According to HISS, a (001)-oriented potassium permanganate surface [Pnma] (7.4 Å thick) has a calculated smallest direct gap of 4.147 eV.
According to vdW-DF2, a (11-20)-oriented CdZn2S3 surface [R3m] (3.9 Å thick) has a calculated smallest direct gap of 2.401 eV.
According to HSE06, a (11-20)-oriented CaMgCu2P2 surface [P-3m1] (3.9 Å thick) has a calculated smallest direct gap of 0.966 eV.
According to HSE06, SrGaAlSe4 [P4/nbm] has a calculated smallest direct gap of 3.053 eV.
According to OFR2, a (110)-oriented slab of La3CuO6 (≈10-Å-thick layer, indices in the ordered crystal's lattice basis) has a calculated smallest direct gap of 0.821 eV.
At the r²SCAN+D4 level, a (001)-oriented Sr3In2P4 surface [Pnnm] (6.4 Å thick) shows a calculated smallest direct gap of 0.209 eV.
At the HSE06+D3 level, Sb2STe2 [Pm] shows a calculated smallest direct gap of 0.596 eV and a hole mass (harmonic mean over directions) of 0.134 m_e.
At the LDA level, the (010) surface of Ag2CdGeSe3Te [Cm] (12.6 Å film) shows a calculated smallest direct gap of 0.657 eV.
At the HSEsol level, BaAs2P [C2/m] shows a calculated smallest direct gap of 1.417 eV.
Experimentally, BP (F-43m) has a smallest direct gap of 4.25 eV (film, photo- and electroreflectance). At the HSE06@PBE level, a (10-10)-oriented wurtzite boron phosphide surface (8.3 Å thick) shows a calculated smallest direct gap of 2.615 eV.
According to N12-SX, the (11-20) surface of HgGaSbTe [R3m] (8.9 Å film) has a calculated smallest direct gap of 1.484 eV.
In experiments on bulk SnSe (orthorhombic, Pnma), the smallest direct gap is 1.2 eV (300 K). At the rVV10 level, a sheet of SnSe [P21/m] (2 layers) (remark: doubtful: the cells may differ in a second way, such as a distortion that only some of them made, so their differences needn't come from the stated change) shows a calculated smallest direct gap of 0.969 eV.
At the HISS level, the (010) surface of Ca6S5 [C2/m] (11.9 Å film) shows a calculated smallest direct gap of 1.689 eV.
According to HSE06, Pb3Sn2Se5 [Immm] has a calculated smallest direct gap of 0.262 eV.
At the HSE06 level, a (100)-oriented Ba2SrGe6 surface [Immm] (4.7 Å thick) shows a calculated smallest direct gap of 0.954 eV.
At the PBEsol level, a (11-20)-oriented MgHgS2 surface [R-3m] (5.9 Å thick) shows a calculated smallest direct gap of 1.884 eV.
At the HSE06 level, a (110)-oriented Ca2HgSn surface [Fm-3m] (10.7 Å thick) shows a calculated smallest direct gap of 0.428 eV.
At the rVV10+SOC level, BaBePH [P3m1] shows a calculated smallest direct gap of 2.022 eV.
According to HSE06, the (11-20) surface of LaAuO [R-3m] (8.1 Å film) has a calculated smallest direct gap of 1.608 eV.
When bulk YCuOSe (P4/nmm) is measured, the optical gap is 2.58 eV (polycrystal, bulk). According to r²SCAN+D3(BJ)-ATM, a (100)-oriented YCuOSe surface [P4/nmm] (5.8 Å thick) has a calculated smallest direct gap of 0.727 eV.
At the r²SCAN+D3(BJ) level, a (100)-oriented MgHg2Se3 surface [Imm2] (10.8 Å thick) shows a calculated smallest direct gap of 1.315 eV.
According to HSE06, a (100)-oriented Hf2N2Se surface [Immm] (3.6 Å thick) has a calculated smallest direct gap of 2.326 eV.
According to HSE06, a (010)-oriented GaAl2P3 surface [Cmc2_1] (10.0 Å thick) has a calculated smallest direct gap of 2.512 eV.
According to HSE12, VMn2As [Fm-3m] (remark: doubtful) has a calculated smallest direct gap of 1.107 eV.